Q: What does r2SCAN+rVV10 give for a (01-15) slab of CaZr4S8 (No. 166)?
A: The surface energy is 0.61 J m⁻².

Task: estimate the r²SCAN result for K3I2Br (No. 164).
Answer: modulus of rigidity (G) 7 GPa and elastic modulus (E) 18 GPa

Task: estimate the r²SCAN result for a neutral S monovacancy (VS) in Sc4AuS2 (No. 63).
Answer: change in net magnetic moment per vacancy 0.00 μB

Task: estimate the DD-RSH-CAM with spin-orbit coupling result for Sr2SiS4 (No. 4).
Answer: calculated E_g 4.79 eV
Experimentally, Sr2SiS4 (P21/m) has an optical gap of 4.35 eV (roughly, the onset of absorption, at an unstated temperature, by diffuse reflectance, on a powder).

Task: estimate the r2SCAN+rVV10 result for K3Ag3As2 (No. 166).
Answer: hydrogenic donor ionization energy E_D 38.6 meV, donor Bohr radius 15.0 angstrom and static relative permittivity ε_r screening a point charge 11.8

Task: estimate the r2SCAN+rVV10 result for a (10-2) slab of Au3Al(NO2)4(NO3)16 (No. 2).
Answer: ionization energy 7.91 eV

Q: What does r²SCAN give for Zr6Tl2O (No. 225)?
A: The B_0 is 120 GPa.

Q: What does r²SCAN give for a (110) slab of LuBi3Ta12O36 (No. 8)?
A: The surface energy is 1.17 J m⁻².

Q: What does r²SCAN give for SrAgO2 (No. 12)?
A: The mass per unit volume is 6.13 g/cc, the energy relative to competing phases is 13 meV per atom and the E_coh per atom is 4.23 eV/atom.

Task: estimate the HSE result for Mg3Ga2O6 (No. 26).
Answer: calculated E_g 4.82 eV

Task: estimate the r²SCAN result for the (010) surface of BaMg8Zn15S24 (P1).
Answer: surface energy 0.35 J m⁻²

Task: estimate the r2SCAN+rVV10 result for ZnSiBiSb (R3m).
Answer: volume 28.8 Å3/atom

Task: estimate the a fit to the RPA's screening (on r2SCAN's bands) result for Ag2In2SeS3 (No. 5).
Answer: range-separation parameter of the model dielectric function 1.22 Å⁻¹

Task: estimate the GGA-PBEsol result for a (001) slab of ZrNbSn (No. 139).
Answer: workfunction 3.72 eV

Task: estimate the r2SCAN+U result for Rb2VO3 (No. 64).
Answer: modulus of rigidity (G) 16 GPa and elastic modulus (E) 43 GPa

Task: estimate the r²SCAN result for Y11Mg9Cu4 (Cmmm).
Answer: minimum swap energy ΔE_swap over pairs of unlike atoms 0.71 eV

Q: What does RPBE give for Pt5S4 (No. 14) (remark: +1.44 eV on another face)?
A: The DFT (RPBE) adsorption energy for O* is 1.75 eV.

Q: What does r2SCAN+rVV10 give for PtTe5 (No. 10)?
A: The E_surf for the lowest-energy termination of the most easily formed face is 0.25 J m⁻² and the work function of the most stable termination of the lowest-energy surface is 4.47 eV.

Q: What does r²SCAN give for a (110) slab of CdGaF5 (No. 15) (remark: perhaps lowered by a distortion)?
A: The surface energy is 0.54 J m⁻².

Q: What does the RPA on formation and cohesion (on r2SCAN's orbitals) give for Fe3Co5 (No. 65) (remark: from ferromagnetic hcp Co)?
A: The ACFDT-RPA formation energy is -0.06 eV/atom.

Task: estimate the HSE result for Pb3GeTe4 (No. 123).
Answer: calculated E_g 0.92 eV

Q: What does r²SCAN give for the (10-11) surface of Nb2AlB6 (P6/mmm)?
A: The surface energy is 1.91 J m⁻².

Q: What does HSE give for Cd15MnO16 (Im-3m) (remark: the magnetic order is undecided)?
A: The largest atom-resolved magnetic moment is 4.35 μB and the saturation magnetization is 0.14 T.

Task: estimate the HSE result for Ti2VO5 (C2/c).
Answer: calculated E_g (direct) 0.97 eV

Task: estimate the HSE result for CaY2O4 (No. 62).
Answer: calculated E_g (direct) 5.32 eV

Task: estimate the r²SCAN result for TiNiIr (No. 194).
Answer: modulus of rigidity (G) 109 GPa and elastic modulus (E) 285 GPa

Task: estimate the r²SCAN result for VCr (No. 221).
Answer: net magnetic moment μ 0.35 Bohr magnetons per atom

Q: What does HSE give for K2Mg3SiP4 (No. 21)?
A: The minimum swap energy ΔE_swap over pairs of unlike atoms is -0.19 eV.

Q: What does r²SCAN give for InAl2As3 (No. 9)?
A: The mass per unit volume is 4.44 g/cc, the energy relative to competing phases is 4 meV per atom and the E_coh per atom is 3.58 eV/atom.

Q: What does r²SCAN give for DyGa (No. 63) (remark: 4f moments left out)?
A: The largest atom-resolved magnetic moment is 0.08 μB, the saturation magnetization is 0.06 T, the magnitude of the spin polarization at the Fermi level is 38 % and the energy by which FM order is favored over the best competing order is 8 meV per magnetic atom.
In experiments on it, the ordered moment is 9.8 μB (for Dy, give or take 0.2, at 3 K, by neutron diffraction).

Q: What does HSE give for AuMo7Se16 (P1)?
A: The calculated E_g is 0.50 eV.

Task: estimate the r²SCAN result for a (110) slab of Ta2Mo3 (No. 139) (remark: on (110), with the saddle 0.55 eV below the gas).
Answer: ΔE‡_diss from H2O(g) (r²SCAN) 0.00 eV